Calculated properties

rhombohedral lead tin selenide (PbSnSe₂) (space group No. 166), (112̄0)-oriented surface, 4.3-Å-thick slab by HSEsol => conduction band minimum below the vacuum level 3.35 eV
zinc-blende aluminium antimonide(110) surface, 11.0-Å-thick slab by PW91 => conduction band minimum below the vacuum level 4.26 eV; vs observed: electron affinity = 3.6 eV ((110) face, photoelectric threshold minus the band gap)
monoclinic lead metagermanate(001) surface (space group No. 12), 6.7-Å-thick slab by GGA-PBEsol => conduction band minimum below the vacuum level 3.93 eV
monoclinic sodium cobalt iron fluoride (Na₂CoFeF₆) (space group No. 12), (110)-oriented surface, 8.9-Å-thick slab by GGA-PBE => conduction band minimum below the vacuum level 4.21 eV
hexagonal diamond elemental silicon(112̄0) surface (space group No. 194), 7.7 Å thick hydrogen-passivated film by PW91 => conduction band minimum below the vacuum level 3.26 eV
HfO2 (space group Pbca), (001) surface, 10.2 Å film by GGA-PBE => conduction band minimum below the vacuum level 3.59 eV; vs observed: HfO2 (phase not stated): electron affinity = 2.5 eV
rock-salt strontium monotelluride(110) surface, 9.4-Å-thick slab by HSE06@PBE => conduction band minimum below the vacuum level 2.19 eV; vs observed: SrTe (Fm-3m): electron affinity = 2.4 eV (temperature dependence of conductivity and thermionic emission)
α-molybdenum(IV) telluride, 2D sheet, 1 ML by HSE06@PBE => conduction band minimum below the vacuum level 3.31 eV; vs observed: MoTe2 (P63/mmc): electron affinity = 4.14 eV (film, 5.6 nm, UPS valence edge combined with the Tauc gap)
wurtzite zinc(II) oxide(101̄0) surface, 11.2-Å-thick slab by PBEsol+D3(BJ) => conduction band minimum below the vacuum level 4.66 eV; vs observed: electron affinity = 4.6 eV ((10-10) face)
indium gallium selenide (In₅GaSe₆), 2D sheet by optB86b-vdW (remark: doubtful) => conduction band minimum below the vacuum level 4.62 eV
CdZnCl4 (space group C2/m), sheet, 1 layer by HSE06@PBE => conduction band minimum below the vacuum level 3.38 eV
α-sodium metaaluminate(112̄0) surface, 7.2-Å-thick slab by PBEsol+D3(BJ) => conduction band minimum below the vacuum level 1.86 eV
chalcopyrite cadmium germanium diarsenide(110) surface, 6.3-Å-thick slab by GGA-PBE => conduction band minimum below the vacuum level 4.61 eV
rutile-type silicon dioxide(110) surface, 14.8-Å-thick slab by GGA-PBE => conduction band minimum below the vacuum level 3.96 eV; vs observed: SiO2 (amorphous): electron affinity = 0.9 eV (298 K)
indium(III) arsenide, (110)-cut slab, thickness ~9 Å, Sb replacing the outermost As atoms by PBE+D4 => conduction band minimum below the vacuum level 3.78 eV
indium(III) antimonide, (110)-cut slab, slab thickness of about 11 Å by GGA-PBE => conduction band minimum below the vacuum level 3.86 eV
S₂SeTeZr₂, 2D sheet by HSE => conduction band minimum below the vacuum level 5.11 eV
rhombohedral GeSeSn₄Te₄(112̄0) surface (space group No. 160), 8.7-Å-thick slab by GGA-PBEsol => conduction band minimum below the vacuum level 4.07 eV
tetragonal zirconium oxide(100) surface, 5.4-Å-thick slab by HSE => conduction band minimum below the vacuum level 1.82 eV; vs observed: ZrO2 (phase not stated): electron affinity = 2.5 eV
monoclinic ordered Sn₀.₅Ge₀.₅Te(010) surface (space group No. 8), 8.5-Å-thick slab by DFT-LDA => conduction band minimum below the vacuum level 4.26 eV
germanium monotelluride, 2D sheet by DFT-LDA => conduction band minimum below the vacuum level 3.71 eV
rhombohedral lanthanum aluminum oxide(112̄0) surface (space group No. 167), 10.7-Å-thick slab by HSE => conduction band minimum below the vacuum level 1.96 eV
monoclinic iron sulfarsenide(010) surface (space group No. 14), 14.0-Å-thick slab by GGA-PBEsol (remark: doubtful) => conduction band minimum below the vacuum level 4.74 eV
rhombohedral scandium indium oxide (ScInO₃) (space group No. 148), (0001)-oriented surface, 9.6-Å-thick slab by GGA-PBEsol => conduction band minimum below the vacuum level 3.55 eV
BN (space group P-6m2), sheet, 4 layers by DFT-LDA (remark: doubtful) => conduction band minimum below the vacuum level 1.91 eV; vs observed: BN (cubic, F-43m): electron affinity = -0.3 eV
zinc-blende aluminium phosphide(110) surface (space group No. 216), 17.5-Å-thick slab by GGA-PBEsol => conduction band minimum below the vacuum level 4.62 eV
hexagonal Ca₃S₂Se(112̄0) surface (space group No. 187), 4.0-Å-thick slab by HSE06@PBE => conduction band minimum below the vacuum level 2.16 eV
monoclinic yttrium aluminum nitride (YAl₂N₃) (space group No. 11), (100)-oriented surface, 11.1-Å-thick slab by AM05 => conduction band minimum below the vacuum level 2.21 eV
monoclinic yttrium aluminum nitride (YAl₃N₄) (space group No. 12), (100)-oriented surface, 19.8-Å-thick slab by HSE06@PBE => conduction band minimum below the vacuum level 2.20 eV
rhombohedral sodium bismuth disulfide(112̄0) surface (space group No. 166), 6.0-Å-thick slab by PBE+D3 => conduction band minimum below the vacuum level 3.83 eV
tetragonal BaCdFP(100) surface (space group No. 129), 10.9-Å-thick slab by r2SCAN+D3(BJ) => conduction band minimum below the vacuum level 2.53 eV
tetragonal BO₄Sb(100) surface (space group No. 82), 4.8-Å-thick slab by rSCAN => conduction band minimum below the vacuum level 2.74 eV